DFT results

1. SnPt7Ge2 [I4/mmm]: DFT-r2SCAN cell volume per atom 16.4 Å3/atom
2. TaCuO3 [C2/m]: strained cells' stresses (r²SCAN+U) longitudinal (P-wave) modulus fed into AMSET 104 GPa
3. Cd4BeTe5 [I-4]: AMSET without the carriers' screening of phonons (r²SCAN's bands fitted to HSE06's, with spin-orbit coupling) n-type Seebeck coefficient S (10¹⁹ cm⁻³, 900 K, AMSET) -188 uV/K, inverse electron lifetime due to polar phonons in the impurity-free crystal at 900 K 96.1 per ps, ratio of POP to total scattering rate for electrons in the pristine crystal at T = 900 K 93 %
4. Bi2O5B (201) surface [Cmc2_1]: r²SCAN+rVV10 E_surf 0.70 J/m^2
5. AlBe4Ni [F-43m]: DFT-r2SCAN E_form -0.31 eV atom⁻¹
6. rhombohedral antimony(III) selenide: r²SCAN+D4 with the gap of HSE06, with independent particles k (film, λ = 248 nm) 2.61, Re(ñ) of the film at 248 nm 0.89
7. Co2MnLu2 [Immm]: r²SCAN+DMFT at 600 K with a fixed double counting, paramagnetic, with an assumed rate for phonons DMFT resistivity at 600 K 137 μΩ·cm, Seebeck coefficient S of the paramagnetic phase at T = 600 K from DMFT 1 uV/K
8. Nb2Te [P4/nmm]: Eliashberg theory (on r²SCAN's linear response, with PBEsol's spin-orbit correction) clean-limit coherence length 11.5 nm, λ⟨ω²⟩ (r2SCAN, with any SOC correction) 284 meV², α²F-weighted log-average phonon energy from r2SCAN, including any correction for SOC 12.6 meV
9. SnScNaO4 [Pmc2_1]: HSEsol static dielectric constant 12.8
10. indium pyrosilicate [P2_1/c]: DFT-r2SCAN cell volume per atom 11.9 Å3/atom [measured: In2Si2O7 (C2/m): volume 11.89 Å³/atom (300 K, diffraction)]
11. Hf2C [R-3m]: DFT-r2SCAN E_form -0.74 eV atom⁻¹
12. ZrTaO4 [P21/c], (11-1) surface: DFT-r2SCAN WF 3.58 eV